Simulation summary

Compound  Symmetry  System  Functional  Volume [Å³ per atom]  measured
SC16 gallium monoarsenide  -  -  PBEsol+D3(BJ)  20.1  GaAs (F-43m): volume 22.59 Å³/atom (diffraction)
rhombohedral Al4Ni2CoRu  No. 166  -1.6% isotropic strain within the (0001) plane  PBE  12.1  -
tetragonal Ru2MoZrN2  No. 99  -  MACE-MPA-0 (machine-learned potential)  13.0  -
monoclinic PdTiTe2S2  No. 10  -  r2SCAN  23.0  -
cubic ZnMg3Te4  No. 221  -  LDA  24.2  -
HfNiSi  F-43m  +0.75% uniaxial strain along [001]  optB86b-vdW  15.9  -
Ba2LaCu3O7  Pmmm  -  CHGNet 0.3.0 (machine-learned potential)  14.2  -
tetragonal Ge2SiN4  No. 122  -1.2% isotropic strain within the (001) plane  PET-OMat-S (machine-learned potential)  10.9  -
tetragonal caesium superoxide  -  at 4 GPa  r2SCAN  20.4  CsO2 (I4/mmm) at ambient pressure: volume 24.55 Å³/atom (diffraction)
orthorhombic AlGaPAs  No. 25  -  GFN1-xTB (tight binding)  22.2  -
orthorhombic CoB (cobalt monoboride)  No. 62  -0.8% isotropic strain within the (001) plane  PET-MAD-S 1.6 (machine-learned potential)  7.5  unstrained CoB (Pnma): volume 7.86 Å³/atom (diffraction)
trigonal Zn6SeS2Te3  No. 157  -  Stillinger-Weber (force field)  24.7  -